Experiment gives La2O3 (Ia-3) a volume of 18.62 Å³/atom (diffraction). According to DFT-r2SCAN, A-type lanthanum oxide has a cell volume per atom of 16 Å3/atom.
At the r²SCAN+DMFT at 600 K with a fixed double counting level, CaCu5-type Fe5Gd shows a magnetic-ion character at the poorer band edge in DMFT, set to 0 if gapless or if a wide band determines the gap of 0.00 %.